DFT results

1. trigonal Mo3SeCl7 (space group P3m1, trigonal): r2SCAN+U+rVV10 net moment 0.0 μB per atom
2. BaAg2CuV2O8 (space group P-1): DFT (r2SCAN) net moment 0.0 μB per atom
3. spinel Cr2CuSe4: DFT (r2SCAN) net moment 0.8 μB per atom [observed: saturation moment per atom 0.68 μB (5 K, magnetometry)]
4. hexagonal CrTiC2 (space group P6_3/mmc, hexagonal): DFT (r2SCAN) net moment 0.0 μB per atom
5. orthorhombic NpCuRbS3 (space group Cmcm, orthorhombic): DFT (r2SCAN) net moment 0.5 μB per atom
6. rhombohedral NiSr (space group R-3m, rhombohedral): r2SCAN+rVV10 net moment 0.0 μB per atom
7. CrPdO2 delafossite: r2SCAN+U net moment 0.0 μB per atom
8. FeB-type CuEu: DFT (r2SCAN) net moment 3.7 μB per atom